DFT results

* Ba₂WO₅ (#62), uniaxial strain ε = +2% along [001]: HSE06 calculated smallest direct gap 4.316 eV [measured: unstrained Ba2WO5 (Pnma): band gap 3.9 eV (powder, UV-vis diffuse reflectance)]
* Ga₄AlP₅ (#44): PET-OMat-S (machine-learned potential) ΔH_f -0.46 eV per atom